DFT results

According to SOGGA11, orthorhombic intermetallic MnNi5Cu6 (space group Immm, no. 71) (P = 9 GPa) has a computed bandgap energy of 0.00 eV.

According to PBEsol, 2H-cuprous aluminate (+0.5% biaxial strain parallel to (10-10)) has an atomic volume of 10.1 A^3/atom. In the lab, unstrained CuAlO2 (P63/mmc) shows a volume of 9.99 Å³/atom (diffraction).

At the HSE06 level, hexagonal P1 Sb1 Sc2 (space group P6_3/mmc, no. 194) (at the lattice parameters of Sc2PBi) shows a bulk elastic modulus of 76 GPa.

According to r2SCAN, rhombohedral intermetallic AgPt7 (space group R-3m, no. 166) has an atomic volume of 15.5 A^3/atom.

According to PBEsol, orthorhombic silver chromium fluoride AgCrF5 (space group Immm, no. 71) (ISPIN = 1) has an energy referenced to the state obtained from a ferromagnetic (FM) initial guess of 789.5 meV per Cr atom.

At the HSE06+BSE level, hexagonal xenon (space group P6_3/mmc, no. 194) (P = 1.5 GPa) shows an E_b (lowest direct exciton) of 0.832 eV, an energy of the first bright exciton of 6.656 eV and a BSE refractive index at 589 nm of 1.758. In experiments on Xe (fcc, Fm-3m) at ambient pressure, the exciton binding energy is 1.02 eV (Wannier series Rydberg from n>1 states; n=1 exciton deviates, exciton series spectra). In experiments on Xe (solid, Fm-3m) at ambient pressure, the refractive index is 1.49 (40 K).

According to MACE-MPA-0 (machine-learned potential), tetragonal intermetallic Fe4Co2PdNi (space group P4mm, no. 99) (P = 6 GPa) (remark: doubtful: it relaxed to a cell whose proportions differ from the given one's by over 8%) has an atomic volume of 11.9 A^3/atom.

According to r2SCAN, PtGe4S2Te3 (space group Cm) (remark: doubtful: it includes the strain energy of another functional's geometry) has a formation energy from the elements of -0.01 eV per atom.